DFT results

## Fe3Pb4 (C2/m)
r²SCAN results
average volume per atom: 22 Å3/atom

## famatinite-type Cu3SbSe4, -0.75% (110) biaxial strain
r²SCAN results
average volume per atom: 22 Å3/atom
experiment: unstrained Cu3SbSe4 (I-42m): volume 22.59 Å³/atom (diffraction)

## tetragonal Mg4RuAu3 (P4/mmm, tetragonal)
r²SCAN results
average volume per atom: 17 Å3/atom

## monoclinic Al2B4As3PSb2 (Cm, monoclinic), ε_[010] = -3%, uniaxial
GGA-PBEsol results
average volume per atom: 17 Å3/atom

## Mg2SnSiAs4 (I-42m)
GGA-PBEsol results
average volume per atom: 25 Å3/atom

## imiterite (Ag2HgS2) (P21/c, monoclinic)
vdW-DF results
average volume per atom: 23 Å3/atom
experiment: volume 20.34 Å³/atom (diffraction)

## rhombohedral BiVCl6 (R-3, rhombohedral), ε_[0001] = +2%, uniaxial
BEEF-vdW results
average volume per atom: 27 Å3/atom

## rhombohedral Nb2Os3Sn2 (R3m, rhombohedral), ε_[0001] = -2%, uniaxial
r²SCAN results
average volume per atom: 18 Å3/atom

## VWO4 (Pmn21)
HSE results
remark: doubtful
average volume per atom: 12 Å3/atom

## tetragonal CoPt2Pd2 (I4/mmm, tetragonal)
r²SCAN results
average volume per atom: 14 Å3/atom

## rhombohedral CaY2ZrO6 (R3, rhombohedral)
SevenNet-0+D3(BJ) (machine-learned potential) results
average volume per atom: 14 Å3/atom

## cubic CrAl (Fd-3m, cubic)
HISS results
average volume per atom: 15 Å3/atom

## rocksalt cadmium telluride, +0.75% (111) biaxial strain
GGA-PBEsol results
average volume per atom: 27 Å3/atom
experiment: unstrained CdTe (F-43m): volume 34.01 Å³/atom (diffraction)

## trigonal Ga5AlP4Sb2 (P3m1, trigonal)
optB88-vdW results
average volume per atom: 24 Å3/atom

## hexagonal VPd3 (P63/mmc, hexagonal), +0.75% (0001) biaxial strain
MEAM (force field) results
average volume per atom: 15 Å3/atom
experiment: unstrained VPd3 (I4/mmm): volume 14.34 Å³/atom (diffraction)

## monoclinic Cu2ZnGeS2Te2 (C2, monoclinic), -1.2% (001) biaxial strain
SevenNet-l3i5+D3(BJ) (machine-learned potential) results
average volume per atom: 22 Å3/atom